Calculated properties

| formula | space group | method | remark | result | observed |
|---|---|---|---|---|---|
| Janus SSeSn | #156 | LDA | - | volume per atom 23.0 Å3/atom | - |
| AlAs$_3$In$_2$ | #119 | r²SCAN | doubtful: it includes the strain energy of another functional's geometry | formation energy -0.46 eV atom⁻¹ | - |
| spinel zinc indate | #227 | r²SCAN | - | volume per atom 12.7 Å3/atom | - |
| HfO$_6$RuSr$_2$ | #123 | SevenNet-l3i5 (machine-learned potential) | - | bulk elastic modulus 165 GPa | - |
| AgBiO$_2$ | #12 | AM05 | - | formation energy -0.69 eV atom⁻¹ | - |
| InTlBi2 | P3m1 | GGA-PBEsol | - | lattice constant a 4.793 angstrom; lattice parameter c 7.857 angstrom; density 7.829 g/cm3; average nearest-neighbour interatomic distance 2.930 angstrom; shortest Tl–neighbor distance in the first coordination shell 2.948 angstrom; distance from Tl to its farthest first-shell neighbor 2.974 angstrom | - |
| tetragonal barium titanate | - | r²SCAN | - | volume per atom 13.0 Å3/atom | volume = 12.81 Å³/atom (298 K, diffraction) |
| GaAlSb2 | P-4m2 | TPSS | - | volume per atom 29.7 Å3/atom | - |